Calculated properties

crystal & space group & system & theory & remark & result & experiment \\
\hline
Rh$_{3}$In$_{2}$Al & P2/m & - & DFT-r2SCAN & - & volume 15 Å³ per atom & - \\
delta-Ni$_{3}$Sb & - & - & DFT-r2SCAN & - & magnetic moment 0.0 μB per atom & - \\
La5Al3Ti3O18 & P-1 & (110) surface & DFT-r2SCAN & - & surface energy 1.2 J/m² & - \\
HfPo$_{2}$ & P6$_{3}$mc & - & r2SCAN+D4 & - & formation energy -0.7 eV per atom & - \\
VO$_{2}$ & I4/m & - & DFT-r2SCAN & - & shear modulus 50 GPa; Young's modulus 134 GPa & - \\
LiSr6La2V3O16 & C2/m & - & r2SCAN+U & - & formation energy -3.1 eV per atom & - \\
AsO$_{2}$ & P2$_{1}$ & - & r2SCAN+rVV10 & - & volume 15 Å³ per atom & AsO2 (Pnma): volume 13.63 Å³/atom (diffraction) \\
Pm$_{2}$O$_{3}$ & P-3m1 & - & DFT-r2SCAN & - & density 7.48 g/cm³; energy above competing phases 12 meV/atom & density 7.53 g/cm³ (hexagonal) \\
KH$_{2}$S$_{3}$ & P1 & - & r2SCAN+rVV10 & - & bulk modulus 9 GPa & - \\
Y$_{6}$CoV$_{5}$O$_{24}$ & F222 & (110) surface & the study of adsorption in HSE06+D4 (starting from r2SCAN's structures) & - & adsorption energy of H by HSE06+D4 -2.87 eV & - \\
BiTa$_{3}$O$_{9}$ & P2$_{1}$/m & (10-1) surface & DFT-r2SCAN & - & surface energy 0.8 J/m² & - \\
Cs$_{2}$BaZn$_{4}$Ga$_{4}$Sb$_{8}$O$_{32}$ & P-4 & - & DFT-HSE06 & - & calculated band gap 3.5 eV & - \\
Co2AlTe & I4/mmm & (100) surface, slab: large & DFT-r2SCAN & - & adsorption energy of F by r2SCAN -1.32 eV & - \\
Y$_{2}$RuCu & Fm-3m & (110) surface & DFT-r2SCAN & - & surface energy 1.3 J/m² & - \\
Sr$_{2}$AlCrO$_{5}$ & Ima2 & - & DFT-HSE06 & - & calculated least direct gap 4.18 eV & - \\
Y$_{3}$IrO$_{6}$ & P2$_{1}$/c & - & DFT-HSE06 & - & calculated least direct gap 3.80 eV; density 7.30 g/cm³ & - \\
CsGaSe$_{2}$ & C2/m & (100) surface & r2SCAN+rVV10 & - & surface energy 0.2 J/m² & - \\
Ge24N31H & R3m & - & DFT-r2SCAN & - & formation energy 0.0 eV per atom & - \\
Nb$_{3}$V$_{5}$O$_{20}$ & P4 & - & DFT-r2SCAN & - & magnetic moment 0.0 μB per atom & - \\
Co8Se3S13 & P1 & - & DFT-r2SCAN & - & magnetic moment 0.3 μB per atom & - \\
Pt$_{2}$AgP & Cmcm & - & DFT-r2SCAN & - & density 12.36 g/cm³; energy above competing phases 180 meV/atom; cohesive energy 4.59 eV/atom; states at Fermi level 0.38 per eV per atom & - \\
Ag$_{2}$BiIF$_{4}$ & P4/mmm & (101) surface & DFT-r2SCAN & perhaps lowered by a distortion & surface energy 0.3 J/m² & - \\
GaAsO4 & P2/c & - & r2SCAN+rVV10 & - & volume 13 Å³ per atom & GaAsO4 (P3121): volume 13.61 Å³/atom (173 K, diffraction) \\
Li2Sr3CaY2Mg10N12 & P3m1 & - & DFT-r2SCAN & - & shear modulus 80 GPa; Young's modulus 194 GPa & - \\